1. B₆As (R3̄m, No. 166): r2SCAN calculated VBM–CBM gap 2.88 eV [measured: band gap = 3.47 eV (0 K, photoluminescence at 8-294 K)]
2. Sc4AlN5 (Immm): r2SCAN distance from Al to its farthest first-shell neighbor 2.230 Å
3. Ca₃LaGe₈ (P4̄m2, No. 115): PBE average volume per atom 24.3 A^3/atom
4. WMo₃ (R3̄m, No. 166), uniaxial strain ∥ [11̄00]: -1.2%: PET-MAD-S 1.6 (machine-learned potential) E(ε) − E(0) 1.950 meV per atom, uniaxial stress (tension positive) -3.289 GPa
5. LaAlO₃ (P6₃/mmc, No. 194): PBE average volume per atom 14.0 A^3/atom [measured: LaAlO3 (Pm-3m): volume = 11.08 Å³/atom (diffraction)]
6. Cd₃HgTe₄ (P4̄3m, No. 215): BLYP calculated VBM–CBM gap 0.00 eV [measured: Cd0.75Hg0.25Te (alloy, F-43m): optical gap = 1.03 eV (film, electrodeposited, annealed at 300 C, optical absorption)]
7. HfGeO₄ (Pmn2₁, No. 31): MACE-MPA-0 (machine-learned potential) ΔEf -2.69 eV/atom
8. Al2Se3 (P61): PBE mass per unit volume 3.778 g/cm^3, average nearest-neighbor distance ⟨dNN⟩ 2.409 Å, lattice parameter along the a axis 6.943 Å, lattice parameter c 18.38 Å, mean distance between the selenium site and the 3 closest atoms 2.489 Å [measured: Al2Se3 (wurtzite, P63mc): density = 3.9 g/cm³]
9. Ga₂PAs (P3m1, No. 156): PBE+SOC calculated VBM–CBM gap 0.81 eV [measured: GaP0.5As0.5 (alloy, F-43m): band gap = 2.05 eV]
10. In₃As₂Sb (P1, No. 1), +2.25% biaxial strain in (010), no Poisson relaxation: HSEsol calculated VBM–CBM gap 0.00 eV
11. ZrSiH3 (Cmcm): PBE mass per unit volume 4.157 g/cm^3, average nearest-neighbor distance ⟨dNN⟩ 1.866 Å, lattice parameter along the a axis 3.548 Å, length of lattice vector b 10.14 Å, lattice parameter c 5.430 Å, mean distance between the silicon site and the 2 closest atoms 1.785 Å
12. HfZrO4 (R-3m), at 1.5 GPa: AM05 electron effective mass m* 0.82 m₀
13. Ag2Se (P212121), +1.5% biaxial strain in the (001) plane: PET-MAD-S 1.6 (machine-learned potential) E(ε) − E(0) 1.886 meV per atom, average in-plane stress (tensile positive) 1.053 GPa
14. HgZn3S2Se2 (P3m1): PET-OMAD-S (machine-learned potential) (remark: without LO-TO splitting) maximum zone-center phonon frequency (no LO-TO splitting) 312 cm-1
15. AgAsS2 (R-3), -1% biaxial strain in the (0001) plane: PET-MAD-S 1.6 (machine-learned potential) average volume per atom 22.3 A^3/atom [measured: unstrained AgAsS2 (R-3): volume = 21.44 Å³/atom (diffraction)]
16. BaHf₃O₆ (P4/mmm, No. 123), using the BaTi₃O₆ cell parameters: PBE calculated VBM–CBM gap 0.00 eV
17. Mn₂HgS₃ (Imm2, No. 44), ferromagnetically ordered: LDA net magnetic moment μ 1.66 Bohr magnetons per atom
18. NbSe₂, two-dimensional crystal: PBE E_vac − EF 5.51 eV
19. InGaSb₂ (P3m1, No. 156), uniaxial strain ∥ [11̄00]: +3%: PET-OMAD-S (machine-learned potential) (remark: without LO-TO splitting) maximum zone-center phonon frequency (no LO-TO splitting) 195 cm-1
20. MnB₂VO₆ (R3̄, No. 148): PBEsol lattice parameter along the a axis 4.630 Å, lattice parameter c 14.46 Å, mass per unit volume 4.149 g/cm^3, average nearest-neighbor distance ⟨dNN⟩ 1.512 Å, shortest B nearest-neighbour distance 1.383 Å, distance from B to its farthest first-shell neighbor 1.383 Å
21. Fe₅Co₂Ni₃ (P2/m, No. 10), uniaxial strain ∥ [010]: -2%: PBEsol distance from Co to its farthest first-shell neighbor 2.489 Å, mean strain normal to the load axis 0.555 %
22. Rb₄NiFe₂O₆ (C2/m, No. 12): PBE+U ΔEf -1.51 eV/atom
23. LuOs₂Si₂ (I4/mmm, No. 139), +3% (100) biaxial strain: PBEsol N(E) within ~0.2 eV of EF 0.622 states/eV per atom, E(ε) − E(0) 26.58 meV per atom, average in-plane stress (tensile positive) 8.388 GPa
24. Pb3ZrTi2O9 (P4mm), +2.4% biaxial strain in the (100) plane: HSE06 calculated minimum direct band gap 3.805 eV
25. Mg₂ZnO₃ (P3̄m1, No. 164), uniaxial strain ∥ [0001]: +2%: rigid-ion Morse (force field) E(ε) − E(0) 3.222 meV per atom, uniaxial stress (tension positive) 5.566 GPa
26. BiSbSe₃, two-dimensional crystal: PBEsol conduction band minimum below the vacuum level 5.01 eV
27. ScTiBiAlO6 (R3), +0.8% biaxial strain in the (0001) plane: PBEsol lattice strain Δd/d0 of the (0001) planes -0.754 %
28. zeta phase FeZn₁₃, +4.5% [100]/[010] shear strain: PET-OMat-S (machine-learned potential) E(ε) − E(0) 4.253 meV per atom, shear stress 2.087 GPa
29. PtNiGe (Pm, No. 6), +1.6% biaxial strain in (010), no Poisson relaxation: PET-OMat-S (machine-learned potential) E(ε) − E(0) 6.938 meV per atom, average in-plane stress (tensile positive) 4.573 GPa
30. Co₂NiSi₆ (I4/mmm, No. 139): LDA (VWN) N(E) within ~0.2 eV of EF 0.245 states/eV per atom
31. Mg3ScGaO6 (R3m), +2.25% shear strain between [1-100] and [0001]: PBEsol average nearest-neighbor distance ⟨dNN⟩ 1.966 Å, shortest Ga nearest-neighbour distance 1.900 Å, distance from Ga to its farthest first-shell neighbor 1.956 Å
32. CaMg2Bi2 (P-3m1): PBEsol+D3(BJ)-ATM θD^el 227.2 K